Computed values

Within PET-MAD-S 1.6 (machine-learned potential), alpha-Sn (Fd-3m) is found to have an atomic volume of 35.6 Å3/atom. In experiments on it, the volume is 34.19 Å³/atom (diffraction).

Within WC, monoclinic Ga2O3(100) (18.2 Å slab) is found to have an ionization potential of 7.09 eV.

Within r2SCAN, the (110) facet of dreyerite (BiO4V) (7.7 Å slab) is found to have an E_vac − E_CBM of 5.29 eV.

The (110) surface of zinc-blende GaN (F-43m) (4.8 Å film) was studied in LAK, where its computed Eg (direct) equals 1.996 eV. In the lab, bulk GaN (zincblende, F-43m) shows a band gap of 3.3 eV (0 K, direct).

CdNa2Pb (F-43m) was studied in PET-OMat-S (machine-learned potential), where its heat of formation equals -0.14 eV per atom.

AsIn2P(11-20) (R3m) (10.6 Å slab) was studied in PBEsol, where its ionization potential equals 5.02 eV.

A Nb_Zr center in t-O2Zr (sublattice concentration 1/8) was studied in PBE, where its unit cell dimension a equals 3.619 Å, its cell parameter along the c axis equals 5.252 Å, its mean dopant-site bond length (CN = 4) equals 2.008 Å and its ΔV/V (per-atom volumes) equals -0.763 %.

NbS (P-6m2) was studied in PBEsol, where its density of states within about 0.4 eV of the Fermi energy equals 0.578 states/eV per atom.

Within PET-OMat-S (machine-learned potential), a neutral Sb-on-Al antisite (site 2 of 4) in Al6As3SbP2 (Cm) (36-atom cell, from the pure elements) is found to have a defect formation enthalpy ΔHf of 2.25 eV.

Within PBE, AlO4Ta(001) (C2/m) (6.2 Å slab) is found to have a computed Eg (direct) of 4.364 eV.

Ga2In2Se3Te (P3m1) was studied in PBE+D3(BJ), where its unit cell dimension a equals 3.969 Å and its cell parameter along the c axis equals 16.49 Å.

A neutral Pt_Ge center (site 2 of 3) in Ge3Pt8Si5 (Cm) (vs. pure elements, 32 atoms/cell) was studied in r2SCAN, where its defect formation enthalpy ΔHf equals 0.49 eV.

The (010) surface of ZrPtSi (Pnma) (7.8 Å film) was studied in PBE, where its surface formation energy equals 2.25 J/m^2.

Within PBEsol, a sheet of MoSTe (remark: doubtful) is found to have an E_vac − E_CBM of 3.45 eV.

A neutral V_In center in Ga2InP3 (P6_3mc) (36 atoms/cell) was studied in LDA, where its maximum local spin moment equals 0.632 Bohr magnetons.

CSi4 (C2/m) was studied in r2SCAN, where its unit cell dimension a equals 11.63 Å, its b equals 3.521 Å and its cell parameter along the c axis equals 8.802 Å.

Within GW (G0W0@PBE), Al2GaInO6 (R3) is found to have a computed energy gap of 4.67 eV.

alpha-cristobalite O2Si(001) (8.8 Å slab) was studied in PBEsol, where its E_vac − E_CBM equals 4.51 eV. In the lab, O2Si (amorphous) shows an electron affinity of 0.9 eV (298 K).

Within vdW-DF-cx, a Si_P center in AsIn4P3 (P-43m) (sublattice concentration 1/12) (remark: doubtful: it includes the strain energy of another functional's geometry) is found to have a substitution energy of 1.49 eV.

An In_Al center in AlFe3 (Fm-3m) (sublattice concentration 1/8) was studied in PBEsol, where its unit cell dimension a equals 5.696 Å, its mean dopant-site bond length (CN = 8) equals 2.542 Å and its ΔV/V (per-atom volumes) equals 1.922 %.

Within LDA, zinc-blende GeSi(110) (3.9 Å thick hydrogen-passivated film) is found to have a computed energy gap of 2.08 eV. In the lab, Si0.5Ge0.5 (alloy, amorphous) shows an optical gap of 1.45 eV (film, hydrogenated a-Si,Ge:H, about 50 at.% Ge, glow discharge, Tauc plot).

Within PBEsol, HgTe2Zn(11-20) (P3m1) (6.7 Å slab) is found to have an ionization potential of 5.33 eV.

Within MACE-MPA-0 (machine-learned potential), a Cd_Mg center in C15b Laves phase CaMgNi4 (sublattice concentration 1/4) is found to have a substitution energy of 0.29 eV.

The (100) surface of CsLiTeO4 (I-4) (9.1 Å film) was studied in PET-MAD-S 1.6+D3(BJ) (machine-learned potential), where its surface formation energy equals 0.39 J/m^2.